DFT (PBEsol) predicts that Mg5In (space group Cmmm) has a density of states within about 0.4 eV of the Fermi energy of 0.444 states/eV per atom. r2SCAN meta-GGA predicts that Fe3Ni3Pt8In2 (space group Fmm2) has an average distance from Ni to its 12 nearest neighbors of 2.736 Å. DFT-LDA gives a manganese substitutional on hafnium in AlB2-type HfB2 (space group P6/mmm) (substitution level 1/8) (remark: doubtful: it includes the strain energy of another functional's geometry) an energy of substitution of 3.8 eV. DD-r2SCANH predicts that a sodium substitutional on lithium (site 1 of 2) in Li2PbGeCl6 (space group R3) (substitution level 1/6) has a calculated widest DOS gap near the Fermi level E_F of 5.907 eV and a calculated highest occupied to lowest unoccupied eigenvalue gap of 5.907 eV. HSE06 hybrid DFT gives the (100) surface of SrCuSF (space group P4/nmm) (5.8 Å film) an electron affinity (EA) of 2.1 eV. vdW-DF predicts that the (100) surface of MoIr8 (space group I4/mmm) (16.3 Å film) (remark: doubtful: it includes the strain energy of another functional's geometry) has a γ_surf of 2.9 J m⁻². PBE0 gives SbVO4 (space group I4_1md) a calculated highest occupied to lowest unoccupied eigenvalue gap of 2.461 eV and a largest local spin magnetic moment μ_spin of 1.641 Bohr magnetons. MACE-MPA-0 (machine-learned potential) predicts that Zn7S3TeSe3 (space group Cm) has a bulk modulus B_0 of 56 GPa. rVV10 predicts that a (010)-oriented LaRuSi2 surface (space group P2_1/m) (10.2 Å thick) has a density of states within about 0.2 eV of the Fermi energy of 0.529 states/eV per atom. v2-sregTM predicts that a neutral Sb vacancy in La5Sb3Br (space group P63/mcm) (36-atom cell) has a density of states within about 0.4 eV of the Fermi energy of 0.850 states/eV per atom. r2SCAN meta-GGA predicts that a neutral vanadium antisite on the zinc site in VPd9Zn2 (space group P4/mmm) (48-atom supercell, referenced to the pure elements) has an energy of formation of 0.0 eV. In the lab, MgWO4 (P2/c) shows an optical gap of 4.17 eV (at an unstated temperature, by ultraviolet–visible spectroscopy, on a sample made by solid-state reaction). PBE0@PBE predicts that the (001) surface of wolframite-type MgWO4 (space group P2/c) (4.9 Å film) has a calculated bandgap of 7.0 eV.